DFT results

PBEsol predicts that Mo4W3Ta (Pmm2, No. 25) has a density of states within about 0.2 eV of the Fermi level of 0.495 states/eV per atom, a shear modulus (Hill average) of 113.1 GPa, a Young's modulus (Hill average) of 299.4 GPa, a Poisson's ratio (Hill average) of 0.323, a longitudinal speed of sound in a polycrystal of 5.468 km/s and a transverse speed of sound in a polycrystal of 2.794 km/s.
PBEsol gives WHf3C4 (Pm-3m, No. 221) a density of states within about 0.2 eV of the Fermi level of 0.296 states/eV per atom, a shear modulus (Hill average) of 202.0 GPa, a Young's modulus (Hill average) of 490.6 GPa, an elastic constant C11 of 605.3 GPa, an elastic constant C12 of 127.2 GPa and an elastic constant C44 of 180.4 GPa.
HSE06 predicts that CoTa2 (I4/mcm, No. 140) (-2% biaxial strain in the (001) plane) has a density of states within about 0.2 eV of the Fermi level of 0.632 states/eV per atom, an energy relative to the unstrained cell of 19.21 meV/atom and a mean in-plane stress, positive in tension of -10.37 GPa.
r²SCAN predicts that NbZrGe2As2 (P4mm) has a density of states within about 0.2 eV of the Fermi level of 0.244 states/eV per atom, a shear modulus (Hill average) of 82.47 GPa, a Young's modulus (Hill average) of 204.7 GPa, an elastic constant C11 of 245.7 GPa, an elastic constant C12 of 75.22 GPa and an elastic constant C13 of 64.65 GPa.
PBEsol+SOC predicts that Cu2PtCa (R3m, No. 160) (on the lattice of CaNiCu2) has a density of states within about 0.2 eV of the Fermi level of 0.399 states/eV per atom.
PBEsol predicts that TiZrSi2 (Pmn21, No. 31) has a density of states within about 0.2 eV of the Fermi level of 0.294 states/eV per atom, a shear modulus (Hill average) of 101.0 GPa, a Young's modulus (Hill average) of 248.3 GPa, a Poisson's ratio (Hill average) of 0.230, a longitudinal speed of sound in a polycrystal of 7.515 km/s and a transverse speed of sound in a polycrystal of 4.452 km/s.
LDA gives Sn2GeSi (Pmm2) (at 2 GPa) a density of states within about 0.2 eV of the Fermi level of 0.066 states/eV per atom.
PBEsol gives Mo2WTaN4 (P-3m1, No. 164) (at 6 GPa) a density of states within about 0.2 eV of the Fermi level of 0.325 states/eV per atom.
r²SCAN predicts that Al5Cu (P-3m1, No. 164) has a density of states within about 0.2 eV of the Fermi level of 0.388 states/eV per atom, a Drude plasma energy (mean over directions) of 9.065 eV, a Drude plasma energy (in the basal plane) of 9.654 eV, a Drude plasma energy (along c) of 7.751 eV, a resistivity times mean free path, ρλ (mean over directions) of 6.993 10⁻¹⁶ Ω m² and a resistivity times mean free path, ρλ (in the basal plane) of 6.289 10⁻¹⁶ Ω m².
HSE06 gives Li4Pt2Ba (I4/mmm, No. 139) a density of states within about 0.2 eV of the Fermi level of 0.392 states/eV per atom.
HSE06 gives Pt2KAs2 (I4/mmm, No. 139) (on the lattice of KCo2As2) a density of states within about 0.2 eV of the Fermi level of 0.227 states/eV per atom.
r2SCAN+rVV10 gives fct PtFe a density of states within about 0.2 eV of the Fermi level of 0.613 states/eV per atom, a mean Fermi velocity of 5.361 10⁵ m/s, a spin polarisation near the Fermi level of -54.88 % and a largest spin moment on one atom of 3.232 μB. When it is measured, the ordered moment is 2.8 μB (for Fe, by neutron diffraction, on a bulk sample).
LDA gives Sn2TlPtBa (Imm2, No. 44) a density of states within about 0.2 eV of the Fermi level of 0.446 states/eV per atom.
r²SCAN predicts that AlZrSc2N (P4/mmm, No. 123) has a density of states within about 0.2 eV of the Fermi level of 0.498 states/eV per atom, a Drude plasma energy (mean over directions) of 3.768 eV, a Drude plasma energy (in the basal plane) of 3.509 eV, a Drude plasma energy (along c) of 4.238 eV, a resistivity times mean free path, ρλ (mean over directions) of 15.54 10⁻¹⁶ Ω m² and a resistivity times mean free path, ρλ (in the basal plane) of 17.39 10⁻¹⁶ Ω m².
PBEsol gives BiCu2LiS4 (I-42m, No. 121) (+1.5% biaxial strain in the (001) plane, other dimensions held) a density of states within about 0.2 eV of the Fermi level of 0.479 states/eV per atom, an energy relative to the unstrained cell of 3.134 meV/atom and a mean in-plane stress, positive in tension of 1.584 GPa.
LDA predicts that IrRuSrAs2 (I-4m2, No. 119) (on the lattice of BaRuIrAs2) has a density of states within about 0.2 eV of the Fermi level of 0.404 states/eV per atom.
HSE06 gives Al2Cu3Ag2 (C2/m, No. 12) (-1% uniaxial strain along [001]) a density of states within about 0.2 eV of the Fermi level of 0.230 states/eV per atom, an energy relative to the unstrained cell of 0.406 meV/atom and a uniaxial stress, positive in tension of -0.919 GPa.
r2SCAN+D3(BJ) predicts that GaCu3 (Pm-3m, No. 221) has a density of states within about 0.2 eV of the Fermi level of 0.272 states/eV per atom and a mean Fermi velocity of 11.47 10⁵ m/s.
r2SCAN+SOC gives MoWTiSi6 (Fmm2, No. 42) a density of states within about 0.2 eV of the Fermi level of 0.296 states/eV per atom.
MN15-L gives LaBaTe2 (P4/mmm, No. 123) a density of states within about 0.2 eV of the Fermi level of 0.427 states/eV per atom and a mean Fermi velocity of 6.434 10⁵ m/s.
AM05 gives Mo2V3 (R-3m, No. 166) (at 6 GPa) a density of states within about 0.2 eV of the Fermi level of 0.830 states/eV per atom.
GAM predicts that Ba2P (I41/amd, No. 141) has a density of states within about 0.2 eV of the Fermi level of 0.753 states/eV per atom, a shear modulus (Hill average) of 9.92 GPa, a Young's modulus (Hill average) of 24.95 GPa, an elastic constant C11 of 44.35 GPa, an elastic constant C12 of 9.50 GPa and an elastic constant C13 of 9.98 GPa.
r²SCAN gives SnCuRh2 (Fm-3m, No. 225) (on the lattice of Rh2CuGe) a density of states within about 0.2 eV of the Fermi level of 0.331 states/eV per atom and a mean Fermi velocity of 6.020 10⁵ m/s.
PBEsol predicts that Pt5Rh (P-62m) (remark: doubtful) has a density of states within about 0.2 eV of the Fermi level of 2.000 states/eV per atom and a Drude plasma energy (in the basal plane) of 6.908 eV.